## TiZrMoIr intermetallic (F-43m, No. 216)
TPSS results
V/N: 16 A^3/atom

## barium strontium niobium oxide Ba3SrNb2O9 (P-3m1, No. 164), ε_[11-20] = +1%, uniaxial
DFT-r2SCAN results
V/N: 16 A^3/atom
experiment: unstrained Ba3SrNb2O9 (P63/mmc): volume = 16.33 Å³/atom (diffraction)

## rhodium copper telluride RhCuTe4 (P2/m, No. 10), at a pressure of 8 GPa
DFT-r2SCAN results
V/N: 22 A^3/atom

## scandium gallium oxide ScGaO3 (Pcca, No. 54)
DFT-r2SCAN results
V/N: 12 A^3/atom

## BiIn4PSb2 (R3m, No. 160)
DFT (LDA) results
V/N: 32 A^3/atom

## Br6PdSe2 (P-1, No. 2), at a pressure of 4 GPa
DFT (LDA) results
V/N: 24 A^3/atom

## Nb5Fe (Cmmm)
MACE-MPA-0 (machine-learned potential) results
V/N: 17 A^3/atom

## sodium lithium rhodium chloride Na2LiRhCl6 (R3, No. 146), ε_[0001] = +0.8%, uniaxial
vdW-DF results
V/N: 25 A^3/atom

## ordered Zr0.5Ti0.5Ta2Mo3 (C2/m, No. 12), at a pressure of 7.5 GPa
DFT-HSE06 results
V/N: 16 A^3/atom

## IrPdZnGa intermetallic (F-43m, No. 216)
MACE-MPA-0 (machine-learned potential) results
V/N: 14 A^3/atom

## Ca2RhAgGa (Imm2)
GAM results
V/N: 24 A^3/atom

## OSb2Sr4 (I4mm, No. 107)
SevenNet-0+D3(BJ) (machine-learned potential) results
remark: doubtful
V/N: 30 A^3/atom

## bridgmanite (magnesium metasilicate) (Pnma, No. 62)
r2SCAN+rVV10 results
V/N: 8 A^3/atom
experiment: volume = 8.12 Å³/atom (diffraction)

## Li6SbO5I (F-43m)
vdW-DF2 results
V/N: 14 A^3/atom

## alpha′-Ag3In (Pm-3m, No. 221)
DFT (LDA) results
V/N: 17 A^3/atom
experiment: volume = 17.79 Å³/atom (diffraction)

## calcium palladium oxide CaPdO3 (C2/m, No. 12)
MACE-MPA-0 (machine-learned potential) results
V/N: 13 A^3/atom